Simulation summary

boron nitride (space group Fmm2), -1.5% biaxial strain in the (010) plane | rev-vdW-DF2 | volume 8.7 Å³ per atom [measured: unstrained BN (F-43m): volume 5.91 Å³/atom (diffraction)]
wurtzite AlAs (space group P63mc), on the lattice of GaAs | PBEsol | bulk modulus 72 GPa [measured: unstrained AlAs (F-43m): bulk modulus 74 GPa (X-ray diffraction in a diamond anvil cell)]
In5Bi3 (space group I4/mcm), at 1 GPa | PBE | volume 29.1 Å³ per atom
Pb2BiTaO6 (space group I4/m) | PBE | density 9.709 g/cm³ | mean distance to the nearest neighbour 2.169 Å | lattice constant a 5.961 Å | lattice constant c 8.668 Å | mean distance from the Pb site to its 8 nearest neighbours 2.816 Å
NbSiC2 (space group R3m), -0.75% uniaxial strain along [1-100] | PET-OMAD-S (machine-learned potential) | volume 12.1 Å³ per atom
MgCdSeTe (space group P3m1) | PBE0@PBE | theoretical smallest direct gap 2.345 eV
Zn2SSe (space group P3m1) | PBEsol (remark: without LO-TO splitting) | top optical phonon 302 cm⁻¹
Ru3WO8 (space group R-3) | rSCAN | density of states within about 0.4 eV of the Fermi level 0.583 states/eV per atom
Mn2FePtCu4 (space group Pmm2) | MACE-MPA-0 (machine-learned potential) | energy of formation -0.01 eV per atom
Al2AsSb (space group P-4m2), -1% biaxial strain in the (001) plane | r2SCAN | energy relative to the unstrained cell 1.699 meV/atom | mean in-plane stress, positive in tension -1.052 GPa
Ta2Nb3C2N3 (space group Amm2) | PET-MAD-S 1.6 (machine-learned potential) | energy of formation -1.01 eV per atom
Ni3Sn2Bi2 (space group Cm) | SevenNet-0 (machine-learned potential) | lowest optical phonon at the zone centre (negative if imaginary) 58.91 cm⁻¹